First-principles data

r2SCAN run on monoclinic WAlO4 in C2/m, monoclinic finished: atomic volume = 9.9 A^3/atom [lab value: volume = 9.78 Å³/atom (diffraction)]
r2SCAN run on monoclinic Sc2CoSrS6 in Cm, monoclinic finished: atomic volume = 19.6 A^3/atom
r2SCAN run on orthorhombic Ga3LaO6 in Pna21, orthorhombic finished: atomic volume = 12.0 A^3/atom
r2SCAN+U+rVV10 run on monoclinic Fe2Bi2O5 in Cc, monoclinic finished: atomic volume = 14.1 A^3/atom